| compound | symmetry | case | theory | remark | result | lab value |
|---|---|---|---|---|---|---|
| ZrSi5N8 | Pm | -2.4% biaxial strain in the (100) plane, other dimensions held | PBE | - | strain energy 20.16 meV atom⁻¹; mean biaxial stress (tension positive) -11.80 GPa | - |
| Au2 Cl1 I1 | Amm2, #38 | - | rev-vdW-DF2 | - | cell volume per atom 23.1 Å^3/atom | - |
| YCo3Ni4O12 | Im-3 | - | r²SCAN | - | net spin moment 0.10 μB/atom | - |
| Ba1 K2 Si4 | Ima2, #46 | +0.75% biaxial strain in the (001) plane | HSEsol | - | theoretical Eg 1.70 eV | - |
| Mn2 Sb1 Te5 V1 | - | 2D slab | PBE | - | net spin moment 1.26 μB/atom | - |
| As1 Ga3 In1 N3 | P3m1, #156 | - | GFN1-xTB (tight binding) | - | compression modulus 78 GPa | - |
| N6 Nb2 Ti1 Zr3 | Pm, #6 | +3% uniaxial strain along [100] | PBE | - | electronic density of states near the Fermi level (within about 0.4 eV) 0.390 states/eV per atom; strain energy 10.10 meV atom⁻¹; applied uniaxial stress (σ > 0 for tension) 9.528 GPa | - |
| O5 Sc2 Ti1 | Cmc2_1, #36 | - | PBE | - | ΔEf -3.47 eV per atom | - |
| MnNi9Ga2 | P4/mmm | - | PBE | - | unit-cell parameter a 3.577 Å; c lattice constant 10.62 Å | - |
| Mo3WTe8 | Imm2 | +2% biaxial strain in the (010) plane, other dimensions held | r2SCAN+rVV10 | - | hole effective mass (harmonic mean over directions) 1.203 m0; mean biaxial stress (tension positive) 2.993 GPa | - |
| CaV2F8 | I4/mmm | - | PBE+U | - | cell volume per atom 12.4 Å^3/atom | - |
| Al1 N3 Sc2 | P-3m1, #164 | - | MACE-MPA-0 (machine-learned potential) | - | ΔEf -1.67 eV per atom | - |
| Hf1 O2 S1 Sn1 | P4/mmm, #123 | at 4 GPa | PBE | - | conduction-band effective mass 0.13 m0 | - |
| α-quartz SiO2 | - | -1% biaxial strain in the (0001) plane | PBE | - | cell volume per atom 13.2 Å^3/atom | unstrained SiO2 (P3121): volume = 12.58 Å³/atom (diffraction) |
| Co1 Fe1 | Pm-3m, #221 | - | PBEsol | - | electronic density of states near the Fermi level (within about 0.2 eV) 0.754 states/eV per atom; average electron speed at the Fermi level 3.385 10⁵ m/s; spin polarization ratio near the Fermi energy -63.72 %; largest local spin magnetic moment μ_spin 2.684 μB | ordered moment = 3.05 μB (ordered CsCl type, for Fe, approximate) |
| Ba2 N2 O12 Si6 Sr1 | P3, #143 | at 6 GPa | PBE | - | hole effective mass (harmonic mean over directions) 1.963 m0 | - |
| As1 Br1 Mn2 | P3m1, #156 | at 2 GPa | HSE06 | - | net spin moment 0.00 μB/atom | - |
| orthorhombic SnS | Pnma, #62 | - | rVV10 | - | cell volume per atom 26.0 Å^3/atom | volume = 24.19 Å³/atom (diffraction) |
| Al2 Lu1 O6 Sc1 | Imm2, #44 | on the lattice of LaScAl2O6 | mBJ | - | theoretical Eg 4.86 eV | - |
| ScZn3 | P63/mmc | - | SevenNet-0 (machine-learned potential) | - | ΔEf -0.31 eV per atom | - |
| NbTaSi4 | F222 | - | PET-OMat-S (machine-learned potential) | - | cell volume per atom 14.8 Å^3/atom | - |
| Co1 Fe1 Ni2 | Cm, #8 | +1% biaxial strain in the (001) plane | LDA | doubtful | electronic density of states near the Fermi level (within about 0.2 eV) 1.055 states/eV per atom; average electron speed at the Fermi level 2.550 10⁵ m/s; spin polarization ratio near the Fermi energy -54.89 %; largest local spin magnetic moment μ_spin 2.379 μB; strain energy 2.331 meV atom⁻¹ | - |
| K2HgZnAs2 | P-6m2 | - | PBE+D3 | - | cell volume per atom 28.8 Å^3/atom | - |
| S2 Se2 Sn1 Zr1 | - | 2D slab, -2% uniaxial strain along a shortest lattice vector | optB88-vdW | - | uniaxial stress as force per unit width (positive for tension) -1.516 N/m | - |
| Ge13 Sn3 | Cm, #8 | - | PBEsol | - | electronic density of states near the Fermi level (within about 0.4 eV) 0.091 states/eV per atom | - |
| Ag1 F3 Li2 | P6_3/mcm, #193 | - | r²SCAN | doubtful: it includes the strain energy of another functional's geometry | E − E(P-3m1) 66.50 meV atom⁻¹ | - |
| Ga2 S2 Te1 | I4_1md, #109 | +2.4% biaxial strain in the (001) plane | PBEsol | - | cell volume per atom 26.0 Å^3/atom | - |
| K2NiF4-type Ca2SiO4 | - | - | PBE | without LO-TO splitting | ω_max(Γ) 694 cm-1 | - |
| L12 PtNi3 | Pm-3m, #221 | - | r²SCAN | - | electronic density of states near the Fermi level (within about 0.2 eV) 1.190 states/eV per atom; average electron speed at the Fermi level 3.065 10⁵ m/s; spin polarization ratio near the Fermi energy -74.84 %; largest local spin magnetic moment μ_spin 0.914 μB | - |
| W3GeSi5 | Cm | -1.5% uniaxial strain along [010] | r²SCAN | doubtful | electronic density of states near the Fermi level (within about 0.2 eV) 0.076 states/eV per atom | - |
| Ba2 Cl2 Cs1 P1 | P-6m2, #187 | - | LDA | - | cell volume per atom 34.1 Å^3/atom | - |
| Hg2SeTe | P3m1 | - | Stillinger-Weber (force field) | - | cell volume per atom 30.8 Å^3/atom | - |